Simulation summary

DFT-r2SCAN gives stannite Cu2CdGeSe4 [I-42m] a lattice constant a of 5.777 Å, a lattice constant c of 11.08 Å, a density of 5.638 g/cm³, a mean distance to the nearest neighbour of 2.440 Å and a mean distance from Se to its 4 nearest neighbours of 2.474 Å. In experiments on it, a = 5.748, c = 11.053 Å (tetragonal stannite, diffraction) and the density is 5.707 g/cm³ (stannite, 300 K, X-ray).

DFT-r2SCAN predicts that In substituting for Au in Sc2AuAg3 [P4mm] (1 in 4) has a lattice constant a of 3.548 Å, a lattice constant c of 8.919 Å, a mean distance from the doped site to its 10 nearest neighbours of 2.965 Å and a change in volume per atom of 1.241 %.

DFT-r2SCAN predicts that 9R-BaO₃Ru has a lattice constant a of 5.754 Å and a lattice constant c of 21.58 Å. In the lab, it shows a = 5.747, c = 21.602 Å (9R).

DFT-r2SCAN gives AsGa₆N₃P₂ [#6] a lattice constant a of 6.156 Å, a lattice constant b of 3.546 Å and a lattice constant c of 8.601 Å.

DFT-r2SCAN gives the Ga_Sn defect in Pb₄SeSnTe₄ [#166] (on 1 of 4 sublattice sites) a lattice constant a of 4.517 Å, a lattice constant c of 55.83 Å, a mean distance from the doped site to its 6 nearest neighbours of 3.126 Å and a change in volume per atom of -1.070 %.

DFT-r2SCAN gives C₄Hf₂NbTi [#10] a lattice constant a of 5.533 Å, a lattice constant b of 3.202 Å and a lattice constant c of 5.542 Å.

DFT-r2SCAN predicts that the Ni_Ru defect in Al₂RuSc₃ [#123] (on 1 of 4 sublattice sites) has a lattice constant a of 3.297 Å, a lattice constant c of 10.04 Å, a mean distance from the doped site to its 8 nearest neighbours of 2.773 Å and a change in volume per atom of -0.385 %.

DFT-r2SCAN predicts that BaCrO₄ [#141] has a lattice constant a of 7.884 Å and a lattice constant c of 6.859 Å.

DFT-r2SCAN predicts that the P_S defect (next to 3 Cd and 1 Hg) in Cd₃Hg₂S₇Zn₂ [#160] (x_P = 14.3%) has a lattice constant a of 4.007 Å, a lattice constant c of 71.48 Å, a mean distance from the doped site to its 4 nearest neighbours of 2.514 Å and a change in volume per atom of -0.705 %.

DFT-r2SCAN gives W substituting for Zr (16-fold site) in Zr4CuN2 [P21/m] (1 in 16) a lattice constant a of 3.308 Å, a lattice constant b of 11.49 Å, a lattice constant c of 5.778 Å, a mean distance from the doped site to its 2 nearest neighbours of 2.131 Å and a change in volume per atom of -1.782 %.

DFT-r2SCAN gives Cl₂KTl [#166] a lattice constant a of 4.484 Å and a lattice constant c of 22.23 Å.

DFT-r2SCAN predicts that the Pb_Si defect in FeSi₂Zr₆ [#157] (on 1 of 6 sublattice sites) has a lattice constant a of 7.624 Å, a lattice constant c of 3.513 Å, a mean distance from the doped site to its 9 nearest neighbours of 3.019 Å and a change in volume per atom of 2.472 %.